Computed values

| Formula | Symmetry | System | expt. | Theory | Remark | Result |
|---|---|---|---|---|---|---|
| ZrHfLa<sub>2</sub>N<sub>2</sub>O<sub>4</sub> | C2 | - | - | DFT (PBEsol) | - | effective mass of electrons 0.65 m₀ |
| Ni<sub>2</sub>TaSi<sub>2</sub> | Fmmm | - | - | r2SCAN meta-GGA | - | cell parameter a 5.058 angstrom; lattice parameter b 5.056 angstrom; length of lattice vector c 9.895 angstrom; volumetric mass density 9.306 g/cm3; average nearest-neighbor distance ⟨d<sub>NN</sub>⟩ 2.337 angstrom; mean Ta–neighbor distance (16 nearest neighbors) 2.914 angstrom |
| MnSb<sub>2</sub> | Pnnm | - | - | HSE06 hybrid DFT | doubtful: it relaxed to a cell whose proportions differ from the given one's by over 8%; without LO-TO splitting | highest optical phonon frequency at Γ 191 1/cm |
| Zn<sub>2</sub>CaP | Cm | - | - | PET-OMat-S (machine-learned potential) | - | mean atomic volume 20.9 Å3/atom |
| AgCuFr<sub>2</sub>O<sub>4</sub> | Amm2 | - | - | HSE06 hybrid DFT | - | mean atomic volume 24.5 Å3/atom |
| CsTlIn2I4 | P2/m | -0.5% uniaxial strain along [010] | - | r2SCAN meta-GGA | - | calculated minimum vertical band gap 2.429 eV |
| ZnSe | R3m | - | ZnSe (F-43m): volume = 22.55 Å³/atom (diffraction) | r2SCAN meta-GGA | - | mean atomic volume 22.7 Å3/atom |
| V6C3N2 | C2/m | - | - | r2SCAN meta-GGA | - | E<sub>f</sub> -0.90 eV atom⁻¹ |
| As<sub>2</sub>Se<sub>3</sub> | R-3m | biaxial ε<sub>∥</sub> = +2.4%, (0001) plane | - | HSE06+D3 | - | (0001) out-of-plane strain -2.314 % |
| Gd<sub>2</sub>AsO<sub>2</sub> | I4/mmm | - | - | SevenNet-l3i5 (machine-learned potential) | - | elastic constant C<sub>44</sub> 9.82 GPa; isotropic Poisson ratio (VRH) 0.330; longitudinal sound speed in the polycrystalline material 3.656 km s⁻¹; transverse wave speed c<sub>T</sub> in a polycrystalline solid 1.842 km s⁻¹; Debye temperature from elastic wave velocities 230.5 K |
| InGaBi2 | Pmm2 | on the lattice of InGaSb2 | - | TASK | - | D(E) averaged from about 0.2 eV below to about 0.2 eV above E<sub>F</sub> 0.337 states/eV per atom; Fermi velocity averaged over the Fermi surface 11.76 10⁵ m/s |
| PbSiS4 | I-4 | - | - | r2SCAN meta-GGA | - | harmonic mean of the directional hole effective masses 0.755 m₀; shear modulus (VRH average) 10.85 GPa; Hill-averaged Young's modulus 27.12 GPa; elastic constant C<sub>11</sub> 32.08 GPa; elastic constant C<sub>12</sub> 1.73 GPa |
| Ga<sub>4</sub>InN<sub>4</sub>Sb | R3m | - | - | vdW-DF3-opt2 | doubtful: it includes the strain energy of another functional's geometry | E<sub>f</sub> -0.37 eV atom⁻¹ |
| VBaN<sub>3</sub> | Cmcm | at 4 gigapascals | - | r2SCAN meta-GGA | without LO-TO splitting | highest optical phonon frequency at Γ 1182 1/cm |
| NbTaCSe<sub>2</sub> | C2/m | - | - | rVV10 | - | mean atomic volume 17.9 Å3/atom |
| LiRbBr<sub>2</sub> | Immm | at 4.5 gigapascals | - | DD-RSH-CAM | - | calculated minimum vertical band gap 7.373 eV |
| TaS<sub>2</sub> | P-3m1 | at the lattice parameters of TaSe<sub>2</sub> | unstrained TaS2 (2H, P63/mmc): highest zone-centre phonon = 400 cm⁻¹ (Raman spectroscopy) | HSE06+D3(BJ) | without LO-TO splitting | highest optical phonon frequency at Γ 380 1/cm |
| half-Heusler CoTiSb | - | biaxial ε<sub>∥</sub> = +1.6%, (001) plane | - | DFT-LDA | - | mean atomic volume 16.3 Å3/atom |
| CrBa<sub>2</sub>SbO<sub>6</sub> | Fm-3m | biaxial ε<sub>∥</sub> = -0.75%, (111) plane | - | PBE0 | - | magnetization M 0.30 Bohr magnetons per atom |
| InCrCu<sub>2</sub>O<sub>4</sub> | C2/m | - | - | HSE06 hybrid DFT | not the ground state | calculated band gap E<sub>g</sub> 2.21 eV |
| MoVN<sub>2</sub> | P-3m1 | - | - | DFT (PBEsol) | - | mean atomic volume 9.1 Å3/atom |
| ZnSiN2 | R-3m | - | - | DFT (PBEsol) | - | harmonic mean of the directional hole effective masses 0.667 m₀; shear modulus (VRH average) 127.7 GPa; Hill-averaged Young's modulus 327.7 GPa; elastic constant C<sub>11</sub> 546.7 GPa; elastic constant C<sub>12</sub> 133.7 GPa |
| RbCs<sub>2</sub>I<sub>3</sub> | P-3m1 | at the lattice parameters of Cs<sub>2</sub>RbBr<sub>3</sub> | - | HSE06+BSE | - | real part of the complex refractive index at 589 nm with excitonic effects 1.970 |
| BaSnS3 | C2/m | - | - | AM05 | - | mean atomic volume 25.6 Å3/atom |